Computed values

BeGdCsTe₃ (space group Cmcm) | r2SCAN | maximum magnetic moment on an individual atom 7.01 Bohr magnetons | net magnetization 0.00 T | E(lowest non-FM order) − E(FM) -3 meV per magnetic atom
Fe6Ga2Al (space group C2/m) | r2SCAN | magnetic moment per atom 1.69 μB/atom
ilmenite NaBiO3 (space group R-3) | r²SCANh | mean atomic volume 14.2 Å³ per atom [experiment: volume = 14.31 Å³/atom (diffraction)]
ordered Mg₀.₂₅Zn₀.₇₅Se (space group I-42m) | perturbation theory (r²SCAN) | electronic relative permittivity εel provided to AMSET 5.8
ScRuGe (space group P-62m) | r2SCAN | hyperbolic bandwidth 0.26 eV | chroma 5 | L* 75 | CIELAB red–green component 5 | CIELAB yellow-blue coordinate b* -1 | lowest of the three principal plasma energies 0.66 eV
Pt₅Ge (space group C2/m), (1 1 0) surface | r2SCAN | electron work function 5.18 eV
CrHg₃O₆ (space group P-1) | r²SCAN+rVV10 | formation energy -1.00 eV per atom
pyrophanite (TiMnO₃) (space group R-3) | r²SCAN+U with independent particles and r²SCAN+U's gap | spread of the absorption onset energy E_onset between polarisations 0.00 eV | high-frequency dielectric constant ε∞ in the independent-particle approximation 5.65 | absorption coefficient at 589 nm 0.00 per μm | theoretical maximum solar cell efficiency for a film 50 nm thick 7.2 %
HfSiAs (space group P4/nmm) | r2SCAN | magnetic moment per atom 0.00 μB/atom
Ge₃Te₄ (space group R-3m) | Boltzmann equation in r²SCAN+rVV10 | relative coherence contribution to the lattice thermal conductivity at 300 K (BTE, r2SCAN) 9.00 % | mean relative phonon linewidth at 300 K (dispersion-corrected r2SCAN) 2.6 %
Ga₂Se₅ (space group C2/m) | rev-vdW-DF2 | crystallographic density Dx 5.08 g/cm³ | formation energy with respect to competing phases 20 meV per atom
CdBa (space group Pm-3m) | r²SCAN+rVV10 | ωp (E ∥ a) 4.70 eV | unscreened plasma frequency along b 4.70 eV | unscreened plasma frequency along c 4.70 eV | largest principal value of the plasma frequency tensor 4.70 eV
Cu₃Ni₃Ti₂ (space group R32) | r2SCAN | bulk modulus B0 179 GPa
SnLiI₃ (space group Cmc2₁) | HSE06+D3 | HSE06 maximum zone-center phonon frequency without the non-analytical term correction 335 cm-1 | strongest IR line intensity normalized to the sum of all IR intensities, calculated with HSE06 23 % | integrated molar absorption coefficient of the strongest IR line at the HSE06 level 227 km/mol per formula unit | total IR intensity per unit volume (HSE06) 5.40 km/mol per Å³ | HSE06 frequency of the most intense IR mode 333 cm-1
Cu3Mo2O8(OH)2 (space group P-1), temperature: 300 | Boltzmann equation in PET-OMat, on a structure that the potential relaxed and DFT didn't (remark: without scattering by spins) | b-axis lattice thermal conductivity at 300 K (machine-learned interatomic potential, phonon BTE) 1.29 W/m-K | κL along c at 300 K (MLIP-BTE) 1.73 W/m-K
SnHgAg₂Te₂Se₂ (space group C2), (1 3 0) surface | r²SCAN+rVV10 | E_surf 0.39 J/m^2
Ca₂NiO₆H₆ (space group P2₁/c), window: 50 180 | HSE06 | HSE06-calculated position of the strongest infrared absorption line in the range 50 to 180 cm⁻¹ 150 cm-1 | IIR (strongest line within 50–180 cm⁻¹, HSE06) 431 km/mol per formula unit | HSE06 integrated infrared intensity per unit volume over the 50–180 cm⁻¹ region 6.45 km/mol per Å³ | integrated intensity of the most intense infrared peak in the 50–180 cm⁻¹ range as a percentage of the full-spectrum total (HSE06) 6 % | HSE06 maximum zone-center phonon frequency without the non-analytical term correction 3817 cm-1
SnPd₂Ca₂ (space group C2/c), (1 0 1) surface | r2SCAN | electron work function 3.45 eV
irarsite (IrAsS) (space group P2₁3), carriers: electrons | HSE06 | minimum eigenvalue of the electron effective mass tensor at the HSE06 level 0.65 m_0 | HSE06 electron effective mass along the heaviest direction 0.65 m_0 | assured DOS mass md* for electrons from HSE06 0.60 m_0 | electron complexity factor (HSE06) 0.9 | assured electron Fermi-surface complexity factor Nv*K* at the HSE06 level 0.9 | HSE06 minimum direct CB1–CB2 splitting near the CBM 0.47 eV
ZnCoF6 (space group R-3) | r²SCAN+U | magnetic moment per atom 0.00 μB/atom
CdCu₂SiS₄ (space group I-42m) | HSE06 | calculated smallest valence-to-conduction band separation at the same k-point 2.31 eV | calculated band gap with SOC 2.29 eV [experiment: CdCu2SiS4 (orthorhombic, Pmn21): band gap = 2.45 eV]
SnMgAsP (space group I2₁2₁2₁) | r2SCAN | κL along the highest-κ direction at 300 K (r2SCAN, BTE) 13.88 W/m-K
SnIn₄Te₇ (space group Pmn2₁) | r²SCAN+rVV10 with the gap of HSE06, with independent particles | maximum principal long-wavelength index of refraction 2.96 | E0 (Wemple-DiDomenico model) 3.8 eV
Cr₅ZnSe₈ (space group F-43m), (1 1 0) surface | r2SCAN | E_surf 0.74 J/m^2